Computed values

At the PBE+D3(BJ) level, AgBS2 (I-42d) shows a theoretical smallest direct gap of 2.248 eV.
According to DFT-r2SCAN, GeSi4C5 (Cm) has a theoretical smallest direct gap of 2.369 eV.
According to GW (G₀W₀@PBE), GaAlAsP (Pmm2) (remark: doubtful: the result may have an error that comes from the set-up or the analysis) has a theoretical smallest direct gap of 2.057 eV.
At the HSE06@PBE level, KInP2S7 (C2) ((001) plane strained biaxially by -1.5%) shows a theoretical smallest direct gap of 3.079 eV.
According to GW (G₀W₀@PBEsol), rock-salt germanium telluride has a theoretical smallest direct gap of 0.146 eV.
At the MS2 level, Na3ScF2Br4 (I4/mmm) shows a theoretical smallest direct gap of 4.249 eV.
According to DFT-PBEsol, LuGaPAs (Pmm2) (ε_biax = +1.6% in the (010) plane, all other strains zero) has a theoretical smallest direct gap of 0.639 eV.
According to SCAN, Al3BAs4 (R3m) has a theoretical smallest direct gap of 0.690 eV.
According to DFT-r2SCAN, HgZnS2 (P63mc) has a theoretical smallest direct gap of 0.814 eV.
At the DFT-PBEsol level, calcite-type manganese carbonate (-0.5% axial strain in the [11-20] direction) shows a theoretical smallest direct gap of 2.145 eV.
According to DFT-PBE, SrPbSn2O6 (P4/mmm) (in the unit cell of SrCaSn2O6) has a theoretical smallest direct gap of 2.219 eV.
According to rev-vdW-DF2, SrSnS3 (R3m) (in the unit cell of SrGeS3) has a theoretical smallest direct gap of 0.794 eV.
According to DFT-r2SCAN, Ga3AlO6 (R3) (+0.8% biaxial strain in the (0001) plane) has a theoretical smallest direct gap of 4.236 eV. Experimentally, Al0.5Ga1.5O3 (alloy, monoclinic beta, C2/m) has a band gap of 5.15 eV (film, XPS energy loss onset).
According to DFT-HSE06, Zn2NCl (P3m1) ((0001) plane strained biaxially by +3%) has a theoretical smallest direct gap of 1.168 eV. When unstrained Zn2NCl (Pna21) is measured, the band gap is 3.21 eV.
According to PBE0@PBE, a two-dimensional crystal of PbSeO3 (lead selenite) (isotropic in-plane strain of +0.75%) has a theoretical smallest direct gap of 5.743 eV.
At the DFT-r2SCAN level, MgCdGeSiO6 (R3) (+3% biaxial strain in the (0001) plane, other dimensions held) shows a theoretical smallest direct gap of 3.434 eV.